| Crystal | Space group | System | Theory | Volume per atom [Å³/atom] | measured |
|---|---|---|---|---|---|
| PbSiCl6 | No. 5 | -2.4% [100] uniaxial strain | MACE-MPA-0+D3(BJ) (machine-learned potential) | 28.9 | - |
| Zn4S2SeTe | No. 25 | (010) biaxial strain, ε = -3% | TPSS | 21.8 | - |
| HfZrSi2O8 | No. 8 | - | PBEsol | 11.6 | - |
| AlB2N3 | No. 194 | - | rev-vdW-DF2 | 11.4 | - |
| Al4P2AsSb | No. 25 | -2% [010] uniaxial strain | r²SCAN | 22.8 | - |
| Y2PN | No. 123 | - | PW91 | 18.9 | - |
| BeHgF3 | Pm-3m | - | AM05+U | 10.7 | - |
| L12 Pt3In | Pm-3m | - | PBEsol | 15.9 | volume 15.86 Å³/atom (diffraction) |